{"formula": "Br6ITl", "sg": "R-3m", "xc": "WC", "remark": "doubtful", "hole effective mass mh* harmonically averaged over directions [m_0]": 0.987}
{"formula": "Pt2Se6Sn", "sg": "C2/m", "case": "+1% uniaxial deformation along [010], cell otherwise fixed", "xc": "LDA", "remark": "doubtful: a control may not isolate what it is meant to, or may not be quite as described", "hole effective mass mh* harmonically averaged over directions [m_0]": 0.411}
{"formula": "BiI6KMg", "sg": "P312", "xc": "PBEsol", "remark": "doubtful", "hole effective mass mh* harmonically averaged over directions [m_0]": 2.218}
{"formula": "CdRb4SiSnZn", "sg": "Cm", "xc": "mBJ", "hole effective mass mh* harmonically averaged over directions [m_0]": 1.592}
{"formula": "C7H5Cl2NO2", "sg": "P-1", "case": "keeping the C7H5Br2NO2 lattice", "xc": "r²SCAN+D3(BJ)", "remark": "doubtful", "hole effective mass mh* harmonically averaged over directions [m_0]": 3.503}
{"formula": "C3H3BrN2O3", "sg": "P21/m", "xc": "r²SCAN+D4", "hole effective mass mh* harmonically averaged over directions [m_0]": 2.805}
{"formula": "SrZrF6", "sg": "Fm-3m", "xc": "PBEsol", "remark": "doubtful", "hole effective mass mh* harmonically averaged over directions [m_0]": 5.886}
{"formula": "Cs2IrNaO6", "sg": "Fm-3m", "xc": "r2SCAN", "remark": "doubtful", "hole effective mass mh* harmonically averaged over directions [m_0]": 4.870}
{"formula": "monoclinic Cu2SiS3", "sg": "Cc", "case": "+1.5% biaxial strain in the (001) plane", "xc": "PBEsol", "hole effective mass mh* harmonically averaged over directions [m_0]": 0.598, "energy difference ΔE with respect to the unstrained lattice [meV atom⁻¹]": 4.273, "direction-averaged in-plane stress σip (positive for tension) [GPa]": 2.644}
{"formula": "carbon tetrabromide", "sg": "I-42m", "xc": "LDA", "hole effective mass mh* harmonically averaged over directions [m_0]": 1.135}
{"formula": "CdZn4O5", "sg": "I4/mmm", "xc": "r2SCAN", "hole effective mass mh* harmonically averaged over directions [m_0]": 0.698}
{"formula": "delta-GaSe", "sg": "P63mc", "case": "+4.5% shear strain between [1-100] and [11-20]", "xc": "r²SCAN+D3(BJ)", "hole effective mass mh* harmonically averaged over directions [m_0]": 0.307, "energy difference ΔE with respect to the unstrained lattice [meV atom⁻¹]": 5.994, "shearing stress [GPa]": 1.736, "measured": "GaSe (P63mc): hole mass = 2.16 m_e (film, 1 layer, in the basal plane, room-temperature ARPES)"}
{"formula": "C6Al2Cl10N2S4", "sg": "P-1", "case": "at 1.5 GPa", "xc": "r²SCAN+D4", "hole effective mass mh* harmonically averaged over directions [m_0]": 3.125}
{"formula": "Cu4ZnCdSi2S4Se4", "sg": "P1", "case": "-1% uniaxial strain along [010]", "xc": "PBEsol", "hole effective mass mh* harmonically averaged over directions [m_0]": 0.352, "energy difference ΔE with respect to the unstrained lattice [meV atom⁻¹]": 0.551, "σ (uniaxial, tension positive) [GPa]": -0.834}
{"formula": "C7H3IN4", "sg": "P21", "xc": "LDA", "hole effective mass mh* harmonically averaged over directions [m_0]": 2.265}
{"formula": "As2BaNa4", "sg": "R-3m", "xc": "r2SCAN", "hole effective mass mh* harmonically averaged over directions [m_0]": 0.695}